Computed values

* defect chalcopyrite ZnGa2Se4 in I-4: PET-OMAD-S (machine-learned potential) volume 23.5 Å3/atom
* GaAu in P4/nmm: r2SCAN meta-GGA volume 17.6 Å3/atom [expt.: GaAu (Pnma): volume = 17.14 Å³/atom (diffraction)]
* sphalerite (zinc monosulfide), under 12 GPa pressure: AM05 volume 17.1 Å3/atom [expt.: ZnS (F-43m) at ambient pressure: volume = 19.09 Å³/atom (diffraction)]
* LiCu2Ge in Fm-3m: DFT-LDA volume 11.9 Å3/atom [expt.: volume = 12.78 Å³/atom (diffraction)]
* ZrTaB2 in P4/mmm: MACE-MPA-0 (machine-learned potential) volume 13.4 Å3/atom
* Ta2NbCN2 in P3m1: r2SCAN meta-GGA volume 11.0 Å3/atom
* CuAu-ordered Ga$_2$PAs, biaxially strained by -2% in the (001) plane: DFT-LDA volume 20.6 Å3/atom
* B1 yttrium monoantimonide: BLYP volume 31.5 Å3/atom [expt.: volume = 29.28 Å³/atom (diffraction)]
* D022 niobium trialuminide in I4/mmm: PET-MAD-S 1.6 (machine-learned potential) volume 15.8 Å3/atom
* hcp lutecium, under uniaxial strain of +2% in the [0001] direction: DFT (PBEsol) volume 27.8 Å3/atom [expt.: unstrained Lu (P63/mmc): volume = 29.50 Å³/atom (diffraction)]
* C1 Ge2 in I4$_1$/amd: DFT (PBEsol) volume 15.1 Å3/atom
* MgCl$_2$ (anhydrous magnesium chloride) in P4$_2$/mnm: PET-OMAD-S (machine-learned potential) volume 21.6 Å3/atom [expt.: MgCl2 (P-3m1): volume = 22.68 Å³/atom (diffraction)]
* ScTiN2 in P4/mmm, 1 + 1 superlattice: DFT (PBE) volume 10.5 Å3/atom
* La1 Zn1 in Pm$\bar{3}$m: DFT-LDA volume 24.1 Å3/atom [expt.: volume = 26.37 Å³/atom (diffraction)]
* Mg$_2$SiO$_4$ (dimagnesium silicate) in Fd$\bar{3}$m: RPBE volume 10.0 Å3/atom [expt.: volume = 9.36 Å³/atom (diffraction)]
* Al2 In1 P3 in P3m1: LAK volume 22.6 Å3/atom
* Al1 N2 Y1 in P3m1: DFT (PBEsol) volume 14.1 Å3/atom
* Ag$_2$S (disilver sulfide) in Pn$\bar{3}$m: WC volume 25.1 Å3/atom [expt.: Ag2S (P21/c): volume = 18.90 Å³/atom (diffraction)]
* O8 Rb3 Ta1 in I$\bar{4}$2m: r2SCAN meta-GGA volume 16.7 Å3/atom [expt.: volume = 16.76 Å³/atom (diffraction)]
* Ca1 P2 Zn2 in P$\bar{3}$m1, under uniaxial strain of -2% in the [0001] direction: RPBE+D3 volume 19.0 Å3/atom [expt.: unstrained Ca1 P2 Zn2 (P-3m1): volume = 19.31 Å³/atom (diffraction)]
* Mg$_2$Si (dimagnesium silicide) in Fm$\bar{3}$m: DFT-LDA volume 20.8 Å3/atom [expt.: volume = 21.22 Å³/atom (diffraction)]
* B1 Ga1 P2 in P3m1, biaxially strained by +2% in the (0001) plane: DFT (PBEsol) volume 16.1 Å3/atom
* Si2GeSn in P-4m2, -1% biaxial strain in the (001) plane: GFN1-xTB (tight binding) volume 24.7 Å3/atom
* zinc-blende gallium monoarsenide: DFT (PBE) volume 23.7 Å3/atom [expt.: volume = 22.59 Å³/atom (diffraction)]
* rutile germanium(IV) oxide, biaxially strained by +0.75% in the (001) plane: rigid-ion Morse (force field) volume 9.5 Å3/atom [expt.: unstrained GeO2 (P42/mnm): volume = 9.22 Å³/atom (diffraction)]
* Rb1 Se2 in I4/mmm: MACE-MPA-0 (machine-learned potential) volume 36.4 Å3/atom
* Co1 Ga2 Ru1 in P4/mmm: DFT (PBEsol) volume 12.5 Å3/atom
* gamma-titanium monoaluminide in P4/mmm, biaxially strained by -1.5% in the (001) plane: revPBE volume 16.3 Å3/atom
* fluorite-type AuIn$_2$, under 4 GPa pressure: DFT (PBE) volume 23.4 Å3/atom [expt.: AuIn2 (Fm-3m) at ambient pressure: volume = 22.91 Å³/atom (diffraction)]
* Al2 Pt1 Rh1 in P4/mmm: MACE-MPA-0 (machine-learned potential) volume 14.1 Å3/atom
* Ru2GeSi in P4/mmm: r2SCAN meta-GGA volume 13.0 Å3/atom
* WSiN2 in P3m1: r2SCAN meta-GGA volume 10.4 Å3/atom